LaOBiS2 [P4/nmm], sheet, 2 layers by DFT-LDA → calculated energy gap 0.58 eV; vs observed: bulk LaOBiS2 (layered BiS2-type, P4/nmm): band gap 1.1 eV (ceramic, 300 K, ultraviolet photoemission)